At the DFT-PBEsol level, rhombohedral InGa<sub>4</sub>AlP<sub>6</sub> in R3, no. 146 (+1% isotropic strain within the (0001) plane) (remark: doubtful) shows a low-frequency dielectric constant of 12.5.

According to DFT-PBEsol, rhombohedral ScGa<sub>2</sub>AlO<sub>6</sub> in R3, no. 146 has a low-frequency dielectric constant of 15.4.

According to DFT-r2SCAN, cubic BN (P = 1.5 GPa) has a low-frequency dielectric constant of 6.9. Experimentally, BN (F-43m) at ambient pressure has a static permittivity of 7.1 (300 K, infrared reflectivity).

According to DFT-PBEsol, orthorhombic ordered Cs<sub>0.5</sub>K<sub>0.5</sub>Cl in Cmcm, no. 63 (in the CsAgCl<sub>2</sub> lattice) has a low-frequency dielectric constant of 5.6.

At the DFT-PBE level, NaMgSb in P4/nmm (-2.4% biaxial strain in the (001) plane) (remark: doubtful) shows a low-frequency dielectric constant of 16.5.

According to DFT-PBEsol, tetragonal CuZn<sub>2</sub>GaS<sub>4</sub> in I-42m, no. 121 (+2% axial strain along [001] at fixed cross-section) (remark: doubtful) has a low-frequency dielectric constant of 10.2.

At the DFT-PBEsol level, monoclinic SnSi<sub>2</sub>O<sub>6</sub> in C2/c, no. 15 (+0.5% isotropic strain within the (100) plane) shows a low-frequency dielectric constant of 7.1.

At the DFT-PBEsol level, orthorhombic perovskite NaMgF<sub>3</sub> (+1.5% isotropic strain within the (001) plane) shows a low-frequency dielectric constant of 7.9.